LDA predicts that FeRhCaAsP in Imm2 ([010]–[001] shear strain: +0.75%) (remark: doubtful: it relaxed to a cell whose proportions differ from the given one's by over 8%) has a density of states N(E) averaged over approximately E$_F$ ± 0.2 eV of 0.474 states/eV per atom, a strain energy per atom of 0.178 meV atom⁻¹ and a shear stress τ of 0.501 GPa.
PET-OMat-S+D3(BJ) (machine-learned potential) gives ThCs$_2$Cl$_6$ in Fm$\bar{3}$m a formation energy from the elements of -2.46 eV atom⁻¹. In experiments on ThCs2Cl6 (P-3m1), the formation enthalpy is -2128 kJ/mol (298 K, solution calorimetry in hydrochloric acid).
r²SCAN gives NiPtBa$_2$Sb$_2$ in P$\bar{6}$m2 an elastic tensor component C$_{13}$ of 31.03 GPa, an elastic tensor component C$_{33}$ of 79.11 GPa, an elastic tensor component C$_{44}$ of 25.41 GPa, a largest single-site spin moment (m$_{max}$) of 0.412 Bohr magnetons, a ν (Hill average) of 0.310 and a longitudinal sound speed in the polycrystalline material of 3.567 km/s.
PBEsol+SOC gives Pb2MnNSb in P4/mmm (on the lattice of Pb2CaNSb) a density of states N(E) averaged over approximately E$_F$ ± 0.2 eV of 0.430 states/eV per atom, a largest single-site spin moment (m$_{max}$) of 4.245 Bohr magnetons and a maximum magnitude of the site-projected orbital moment of 0.027 Bohr magnetons.
MACE-MPA-0 (machine-learned potential) gives Sn$_2$TiO$_6$ in P$\bar{3}$1m (P$\bar{3}$1m atomic arrangement with 67% mixed pairs) a volume per atom of 11.7 A^3/atom.
r²SCAN+rVV10 predicts that Li$_4$H$_{16}$As$_3$PC$_4$O$_{12}$ in P1 has a calculated smallest valence-to-conduction band gap at the same k-point of 5.385 eV.
HISS gives Cm$_3$CdO$_4$ in R$\bar{3}$m (remark: doubtful) a calculated energy gap of 0.00 eV.
SevenNet-l3i5 (machine-learned potential) gives CdNa$_2$Br$_4$ in Cmmm (remark: without LO-TO splitting) a highest optical phonon frequency at Γ of 167 cm-1.
r²SCAN gives FeSc$_3$O$_6$ in Cmc2$_1$ (remark: not the ground state) a largest single-site spin moment (m$_{max}$) of 3.935 Bohr magnetons and an optical transition energy (median) of 7.564 eV.
GGA-PBEsol gives TlCoF3 in P4/mmm (remark: doubtful: it relaxed to a cell whose proportions differ from the given one's by over 8%) a volume per atom of 13.6 A^3/atom.
GGA-PBEsol predicts that AgCu2BiF8 in I-4 has a calculated energy gap of 0.00 eV.
TASK predicts that CIAs in Pmmn has a calculated smallest valence-to-conduction band gap at the same k-point of 3.712 eV.
HISS predicts that Cu8Ga in I4/mmm has a volume per atom of 12.2 A^3/atom.
PET-OMat-S (machine-learned potential) predicts that CuCo$_3$O in Pm$\bar{3}$m has a longitudinal sound speed in the polycrystalline material of 4.043 km/s, a speed of sound (shear waves, polycrystal) of 1.873 km/s and a Debye temperature Θ$_D$ from the average sound velocity of 273.2 K.
HSE gives ZrScNO$_2$ in Imma an energy at which optical absorption first reaches 10 per micrometre of 3.421 eV, a R at 589 nm of 18.59 %, an index of refraction at 589 nm of 2.511, a 589 nm extinction coefficient of 0.097, an index of refraction at 193 nm of 1.939 and a 193 nm extinction coefficient of 1.238.
HISS gives V$_6$CO$_2$ in P$\bar{3}$1m a volume per atom of 10.2 A^3/atom.
GGA-PBEsol gives Sc$_2$LuLa$_3$O$_9$ in P3m1 (-2% (0001) biaxial strain) a calculated energy gap of 2.72 eV.
r²SCAN predicts that tetragonal scheelite BiVO4 in I41/a (+1.6% biaxial strain in the (001) plane) has a direction-averaged hole mass m$_h$ (harmonic mean) of 1.136 m_0, a strain energy per atom of 4.468 meV atom⁻¹ and a half-trace of the in-plane stress tensor (compression negative) of 3.441 GPa.
HSE gives Pb$_2$NiBa in Cmcm ([100] axis strained by +1%, remaining dimensions unchanged) a calculated energy gap of 0.00 eV.
r²SCAN predicts that InCuSb in I4mm has a volume per atom of 21.7 A^3/atom.
EAM (force field) predicts that TaTi$_5$ in P$\bar{6}$2m has an incompressibility of 109 GPa.
r²SCAN gives La3Hg3Bi4 in I-43d (on the lattice of La3Au3Bi4) an average nearest-neighbor distance of 3.034 angstrom and an average Hg-site bond length (8 nearest neighbors) of 3.076 angstrom.
GGA-PBEsol predicts that FePbIn$_2$Cl$_6$ in R$\bar{3}$ (uniaxial [11$\bar{2}$0] strain of -0.8%) has a spin polarization ratio near the Fermi energy of -100 % and a largest single-site spin moment (m$_{max}$) of 3.413 Bohr magnetons.
GGA-PBEsol predicts that RhKS$_2$ in R3m has a lowest ω$_{opt}$(Γ) (< 0 if imaginary) of 109.1 cm-1.